Benchmark for K2Pt(CN)4Cl2 (P21/c)

Volume
- calculated, r²SCAN: 20.17 Å³/atom
- experiment: 20.15 Å³/atom (diffraction)